vacancy-ordered double perovskite Cs2PtBr6 by HSE → theoretical lowest direct bandgap 2.28 eV, theoretical Eg (with SOC) 2.21 eV [measured: optical gap = 1.88 eV (powder)]
NaLa(CO3)2 (Pmc21) by HSE → theoretical E_gap 6.59 eV
Ba20Er9NbO36 (P-3) by r²SCAN (remark: 4f moments left out) → magnetization M 0.00 Bohr magnetons per atom
Na2Ba2Ir2O9 (C2/c) by r²SCAN → magnetization M 0.00 Bohr magnetons per atom
Gd6TeO12 (R-3) by r²SCAN → heat of formation -3.29 eV/atom
KVCl3 (P63/mmc) by r2SCAN+U+rVV10 → maximum atomic magnetic moment μ_max 2.42 μB, saturation magnetisation μ_0M_s 0.00 T, E(lowest non-FM order) − E(FM) -130 meV per magnetic atom
Cs2PdO2 (C2/m) by a learned potential, on a structure that the potential relaxed and DFT didn't → MLIP-relaxed volume (no DFT relaxation) 20.63 Å3/atom, MLFF formation energy E_form of the MLFF-optimised structure without DFT re-optimisation -1.066 eV/atom, MLP-predicted formation energy with respect to competing phases for a structure relaxed by the MLP only, without DFT 40 meV atom⁻¹
Hg4CdSeS4 (C2) by r²SCAN → heat of formation -0.34 eV/atom
CsPrHgSe3 (Cmcm) by GGA-PBE → density ρ 5.68 g/cm^3, formation energy ΔEcp relative to the most competing phases -25 meV atom⁻¹ [measured: density = 6.153 g/cm³ (orthorhombic, 153 K, calculated from X-ray cell)]
NaSbSe2 (P21/c) by r²SCAN → r2SCAN electronic dielectric constant 8.73
Fr2RbCdF5 (P4/mmm) by PBE0 → electronic band gap at the PBE0 level 6.59 eV
K2NiF4-type Ca2GeO4 by HSE → mean atomic volume 11.6 Å3/atom [measured: Ca2GeO4 (Pnma): volume = 14.46 Å³/atom (295 K, diffraction)]
Na2CoGaO4 (R-3m) by r2SCAN+U → heat of formation -1.82 eV/atom
Ni5ZnGe2 (Pmm2) by r²SCAN → density ρ 9.15 g/cm^3, E_coh 4.25 eV/atom, density of states at the Fermi level 0.614 per eV per atom
Cu9O2(PO4)4(OH)2 (P-1) by r²SCAN → maximum atomic magnetic moment μ_max 0.68 μB, saturation magnetisation μ_0M_s 0.00 T, E(lowest non-FM order) − E(FM) -23 meV per magnetic atom
anti-bixbyite Be3N2, ion: Be, by: vacancy, directions: 1 by r2SCAN (on a learned potential's structures, which DFT didn't relax again where its forces were small, with any size correction from that potential's own relaxations) → Be vacancy migration barrier along the lowest-energy path 0.85 eV